Computed values

| Compound | Space group | Method | Result | measured |
|---|---|---|---|---|
| Sb<sub>3</sub>Te<sub>2</sub>S | P-3m1 | vdW-DF3-opt2 | heat of formation -0.2 eV per atom | - |
| LaYMgO<sub>4</sub> | P4/nmm | r2SCAN | volume 13 Å^3/atom | - |
| Ba<sub>2</sub>V<sub>5</sub>As<sub>5</sub> | I4/m | anisotropic Eliashberg theory in PBEsol | T<sub>c</sub> (aniso. Eliashberg) 0.6 K | - |
| Lu3FeCo2C3 | P-4m2 | r2SCAN | density 9.38 g/cm3; E<sub>compound</sub> − E<sub>competing</sub> phases 42 meV per atom; atomisation energy per atom 5.91 eV per atom; N(E<sub>F</sub>) 0.38 per eV per atom | - |
| pyr-ferric fluoride | - | r²SCAN+U | B<sub>0</sub> 59 GPa | FeF3 (R-3c): bulk modulus = 12 GPa (powder, high-pressure energy-dispersive X-ray diffraction) |
| In2RuO5 | C2/c | r2SCAN | largest local moment 1.13 Bohr magnetons; magnetic polarization J 0.00 T; energy by which FM order is favored over the best competing order -13 meV per magnetic atom | - |
| LiMnTe<sub>2</sub> | P-31m | r2SCAN | density 5.63 g/cm3; atomisation energy per atom 3.02 eV per atom; N(E<sub>F</sub>) 0.351 per eV per atom | - |
| Nd<sub>2</sub>Pd<sub>3</sub>Sb<sub>4</sub> | P4/nmm | r²SCAN+rVV10 | density 8.70 g/cm3; E<sub>compound</sub> − E<sub>competing</sub> phases 25 meV per atom; N(E<sub>F</sub>) 0.53 per eV per atom | - |